Calculated properties

Task: estimate the HSE result for the tantalum niobium oxide TaNbO4 (No. 88) (remark: without LO-TO splitting).
Answer: top optical phonon 827 cm⁻¹

Task: estimate the r²SCANh result for Na2HgSiSe4 (I-4) (remark: without LO-TO splitting).
Answer: top optical phonon 419 cm⁻¹

Task: estimate the r²SCANh result for the strontium titanium oxide SrTi6O13 (No. 2) (remark: without LO-TO splitting).
Answer: top optical phonon 869 cm⁻¹

Measurements on AgVO3 (Cm) find a highest zone-centre phonon of 947 cm⁻¹ (powder, 295 K, Raman spectroscopy).
Task: estimate the HSE result for β-AgVO3 (No. 8) (remark: without LO-TO splitting).
Answer: top optical phonon 1004 cm⁻¹

Task: estimate the HSEsol result for the sodium tin oxide Na4SnO3 (No. 9) (remark: without LO-TO splitting).
Answer: top optical phonon 621 cm⁻¹

Experiment gives Mg2SiO4 (Pnma) a highest zone-centre phonon of 987 cm⁻¹ (single crystal, infrared reflectivity).
Q: What does HSE give for α-Mg2SiO4 (remark: without LO-TO splitting)?
A: The top optical phonon is 990 cm⁻¹.

Task: estimate the HSEsol result for the potassium mercury tin telluride K2HgSnTe4 (No. 121) (remark: without LO-TO splitting).
Answer: top optical phonon 198 cm⁻¹

Q: What does r²SCAN give for the thallium manganese tin telluride Tl2MnSnTe4 (No. 121) (remark: without LO-TO splitting)?
A: The top optical phonon is 200 cm⁻¹.